DFT results

According to MACE-MPA-0 (machine-learned potential), ScCu3 in P63/mmc has an atomic volume of 15 A^3/atom.

At the HSE level, Sr2La4Pd3Pt3 in I4/mmm shows a computed band gap of 0.0 eV.

At the SCAN+rVV10 level, orthorhombic P1 Rb1 Se3 in Immm shows a formation enthalpy of -0.6 eV per atom.

According to N12, NH4At in Imm2 (+1% biaxial strain in the (001) plane) has a static dielectric constant ε_0 of 11.

At the HSE level, tetragonal Al1 Sc1 Zr1 in I4mm shows an incompressibility of 88 GPa.

According to GGA-PBEsol, tetragonal Al2 Ge1 N4 Zn1 in I-4 has an atomic volume of 11 A^3/atom.

When unstrained BeSe (F-43m) is measured, the electronic permittivity is 6.1. According to LDA, zinc-blende BeSe in F-43m ((001) biaxial strain, ε_∥ = +1%, ε_⊥ = 0) has an average high-frequency dielectric constant of 6.091, a mean long-wavelength refractive index of 2.468 and a n_e − n_o of -0.009.

At the r²SCAN level, trigonal Mo5 N3 W1 in P3m1 shows an atomic volume of 12 A^3/atom.

At the GGA-PBEsol level, hexagonal Ag1 Bi1 Cu1 in P63mc (same cell size and shape as CuInBi) shows a mean density of states in a window of roughly ±0.2 eV centred on E_F of 0.434 states/eV per atom.

According to PBEsol+DMFT, ScNbGe in P4/nmm has a largest persistent d-electron local moment in the paramagnet of 0.123 μB, an instantaneous d-shell moment (maximum over sites) of 1.723 μB and a quasiparticle mass renormalization of 1.040.

According to LDA, trigonal Al1 As4 B1 Ga2 in P3m1 has an atomic volume of 20 A^3/atom.

According to PET-OMat-S (machine-learned potential), triclinic Cd1 Hg2 Mg3 Se2 Te4 in P1 has an atomic volume of 33 A^3/atom.

According to rVV10, WSSe in P3m1 has a lowest ω_opt(Γ) (< 0 if imaginary) of 15.10 cm-1.

At the HSE12+SOC level, CuGeAsTe in R3m shows a mean density of states in a window of roughly ±0.2 eV centred on E_F of 0.129 states/eV per atom.

According to HSE, NaAg2ScCl6 in R-3 (-2% uniaxial strain along [1-100]) has an applied uniaxial stress (σ > 0 for tension) of -0.567 GPa.

At the GGA-PBEsol level, tetragonal Au2 Cd1 I4 in I-42m (remark: doubtful) shows an average high-frequency dielectric constant of 6.909 and a mean long-wavelength refractive index of 2.628.

At the r²SCAN level, hexagonal Ba1 Ga2 Ni3 in P6/mmm (remark: without LO-TO splitting) shows an ω_max(Γ) of 252 cm-1.

According to PET-MAD-S 1.6 (machine-learned potential), trigonal Al1 C1 Ta1 Zr1 in P-3m1 has a Hill shear modulus of 104.7 GPa, a Hill Young's modulus E_H of 252.7 GPa, a relative energy vs. the P63mc polymorph of 30.12 meV atom⁻¹, a Poisson's ratio from the Hill-averaged bulk and shear moduli of 0.207, a longitudinal sound velocity v_l (polycrystalline) of 5.875 km/s and a polycrystalline transverse sound velocity of 3.571 km/s.

At the r²SCAN+SOC level, tetragonal Ag3 Ca1 Si1 in I4mm shows a formation enthalpy of -0.2 eV per atom.

At the PET-MAD-S 1.6 (machine-learned potential) level, 211 MAX phase V2AlC (remark: without LO-TO splitting) shows an ω_max(Γ) of 699 cm-1.

At the LDA level, Be3HgTe4 in P-43m (+3% biaxial strain in the (110) plane) shows a strain energy of 15.25 meV atom⁻¹ and an average of the two in-plane principal stresses (tension taken as positive) of 3.278 GPa.

At the GGA-PBEsol level, MoPt3 in P63/mmc shows a mean density of states in a window of roughly ±0.2 eV centred on E_F of 0.708 states/eV per atom.

According to LDA, Hf2Zr2CN3 in Pmmm has a mean density of states in a window of roughly ±0.2 eV centred on E_F of 0.305 states/eV per atom.

At the r²SCAN+D3(BJ) level, monoclinic Ga1 O8 V3 in Cm shows an atomic volume of 11 A^3/atom.

According to r²SCAN, hexagonal Cu1 Sn1 Ta1 in P63/mmc has a formation enthalpy of 0.2 eV per atom.

According to GGA-PBEsol, In4AuSb4As in Imm2 has an incompressibility of 48 GPa.

At the PET-OMAD-S (machine-learned potential) level, rhombohedral Ge1 Hf1 O3 in R3m shows an elastic constant C44 of 43.15 GPa, a Poisson's ratio from the Hill-averaged bulk and shear moduli of 0.329, a longitudinal sound velocity v_l (polycrystalline) of 5.146 km/s, a polycrystalline transverse sound velocity of 2.598 km/s and an elastic Debye temperature θ_D of 361.3 K.

According to r²SCAN, hexagonal Ca2 Cu1 Hg1 P2 in P-6m2 (remark: without LO-TO splitting) has an ω_max(Γ) of 325 cm-1.

At the GGA-PBEsol level, orthorhombic Ba1 Ca1 Mg1 Te3 in Cmcm ((100) plane strained biaxially by +1.5%) shows a lowest ω_opt(Γ) (< 0 if imaginary) of 23.78 cm-1, an average high-frequency dielectric constant of 6.723 and a mean long-wavelength refractive index of 2.593.

According to r²SCAN, RbHgScF6 in P312 (remark: without LO-TO splitting) has an ω_max(Γ) of 479 cm-1.

At the DD-RSH-CAM level, orthorhombic Au2 S3 Si1 in Cmc21 shows a computed band gap of 3.0 eV.

According to GGA-PBEsol, monoclinic Ga1 Li1 S1 Te1 in Cc has a Hill shear modulus of 16.39 GPa, a Hill Young's modulus E_H of 42.79 GPa, a maximum zone-centre phonon frequency ω_max of the modelled cell of 381.5 cm-1, a Poisson's ratio from the Hill-averaged bulk and shear moduli of 0.306, a longitudinal sound velocity v_l (polycrystalline) of 3.795 km/s and a polycrystalline transverse sound velocity of 2.008 km/s.